{"compound": "rock-salt BaSe", "space_group": "Fm-3m", "system": "at 3 GPa", "method": "optB88-vdW", "volume [Å³/atom]": 34.8, "expt.": "BaSe (Fm-3m) at ambient pressure: volume 35.94 Å³/atom (diffraction)"}
{"compound": "Ta3HfC4", "space_group": "Pm-3m", "method": "PET-MAD-S 1.6 (machine-learned potential)", "volume [Å³/atom]": 11.4}
{"compound": "tetragonal ScAlN2", "space_group": "No. 115", "system": "(100) biaxial strain, ε = +0.75%", "method": "PBE", "volume [Å³/atom]": 12.7}
{"compound": "trigonal InAl2Sb3", "space_group": "No. 156", "method": "LDA", "volume [Å³/atom]": 30.1}
{"compound": "cubic Cu (copper)", "space_group": "No. 225", "method": "GFN1-xTB (tight binding)", "volume [Å³/atom]": 14.0, "expt.": "volume 11.81 Å³/atom (diffraction)"}
{"compound": "rock salt zinc telluride", "space_group": "No. 225", "method": "PBEsol", "volume [Å³/atom]": 22.5, "expt.": "ZnTe (F-43m): volume 28.22 Å³/atom (diffraction)"}
{"compound": "fcc titanium", "method": "PBEsol", "volume [Å³/atom]": 16.6, "expt.": "Ti (P63/mmc): volume 17.64 Å³/atom (diffraction)"}
{"compound": "trigonal SrGaSiH", "space_group": "No. 156", "method": "CHGNet 0.3.0 (machine-learned potential)", "volume [Å³/atom]": 19.4, "expt.": "volume 19.00 Å³/atom (diffraction)"}